DFT results

Within DFT-HSE06, Mg2SnS (R-3m) is found to have a calculated E_gap of 0.00 eV.

Sr5Zn3 (I4/mcm) was studied in DFT-r2SCAN, where its calculated E_gap equals 0.00 eV.

Within DFT-HSE06, CsIn2NpBr6 (R3) is found to have a calculated E_gap of 3.48 eV.

CsK2MgF5 (Immm) was studied in DFT-r2SCAN, where its calculated E_gap equals 6.94 eV.

Within DFT-HSE06, SrBi2F11 (Ibam) is found to have a calculated E_gap of 0.00 eV.

ordered BaTe0.8S0.2 (Immm) was studied in DFT-HSE06, where its calculated E_gap equals 2.29 eV.

Within DFT-HSE06, KSc(SeO3)2 (P6_3mc) is found to have a calculated E_gap of 5.82 eV. When KSc(SeO3)2 (Pnma) is measured, the optical gap is 5.4 eV (298 K, UV-vis diffuse reflectance).

Cs2KMoF6 (Fm-3m) was studied in DFT-HSE06, where its calculated E_gap equals 4.40 eV.

Within DFT-r2SCAN, Na6CuCl8 (I4/mmm) is found to have a calculated E_gap of 0.56 eV.

Within r²SCAN+rVV10, ordered Rb0.5Na0.5MgBr3 (C2/c) is found to have a calculated E_gap of 4.32 eV.

Within DFT-HSE06, C3H8N4O2 (P2_1/c) is found to have a calculated E_gap of 4.47 eV.

LaCrSe3 (Pnma) was studied in DFT-HSE06, where its calculated E_gap equals 0.60 eV.